Computed values

Calculations on BaSrMgMoO6 (space group F-43m, #216) (at 5 GPa) with DFT (r2SCAN) yield a lowest q = 0 optical phonon frequency ν_opt (minus sign if imaginary) of 10.63 1/cm, an average high-frequency dielectric constant of 4.512, a static refractive index n(0) averaged over directions of 2.124 and a ne − no of 0.000.
Calculations on L12 Pt3Ni (space group Pm-3m) with N12 yield a total magnetic moment per atom of 0.20 μ_B/atom.
With SOGGA11, we obtain for thallium tantalum selenide (Tl3TaSe4) (space group I-43m, #217) a calculated minimum vertical band gap of 2.956 eV.
Experimentally, unstrained LaVO4 (monoclinic monazite, P21/c) has a band gap of 3.5 eV (powder). With WC, we obtain for lanthanum vanadate (LaVO4) (space group P2/c, #13) (on the lattice of LaTaO4) a calculated energy gap of 2.01 eV.
With SevenNet-l3i5 (machine-learned potential), we obtain for InTaF6 (space group Fm-3m, #225) a lowest q = 0 optical phonon frequency ν_opt (minus sign if imaginary) of 37.06 1/cm.
Calculations on AuMn2Zn (space group I-4m2) with DFT (PBEsol) (remark: not the ground state) yield a lowest q = 0 optical phonon frequency ν_opt (minus sign if imaginary) of 132.6 1/cm.
With DFT (r2SCAN), we obtain for Si3C (space group P3m1, #156) (at 12 GPa) (remark: doubtful: the cell's symmetry or starting geometry may have kept it from a lower structure) a ΔV/V0 of -15.04 %.
Calculations on SrYScTe4 (space group P2/m, #10) (+0.8% biaxial strain in the (001) plane) with DFT (r2SCAN) yield a calculated energy gap of 1.01 eV.
Calculations on AuAlS2 (space group P63/mmc, #194) with r2SCAN+D4 yield a total (electronic + ionic) dielectric constant of 9.7.
With HSE06+D3(BJ), we obtain for seleninyl fluoride (SeOF2) (space group Pca21, #29) (at 4 GPa) a calculated energy gap of 5.10 eV.
With MS0, we obtain for chalcopyrite BeSiP2 a calculated energy gap of 1.82 eV.
With r2SCAN+SOC, we obtain for A15 Mo3Sn (space group Pm-3n) (-0.8% biaxial strain in the (110) plane) an average DOS within approximately ±0.2 eV of the Fermi level of 0.560 states/eV per atom, an energy relative to the unstrained structure of 2.670 meV atom⁻¹ and an average in-plane normal stress (+ tensile, − compressive) of -3.275 GPa.
Calculations on Pt3Al (space group I4/mcm) with DFT (PBEsol) yield an average DOS within approximately ±0.4 eV of the Fermi level of 0.514 states/eV per atom.
With B3LYP, we obtain for BiSb3O8 (space group C2, #5) (+1% biaxial strain in the (001) plane) a calculated minimum vertical band gap of 4.227 eV.
Calculations on MoVP (space group P-62m, #189) with MACE-MPA-0 (machine-learned potential) (remark: without LO-TO splitting) yield an ω_max(Γ) of 433 1/cm.
With DFT (PBEsol), we obtain for Zr2AuCu (space group P4/mmm, #123) a compression modulus of 140 GPa.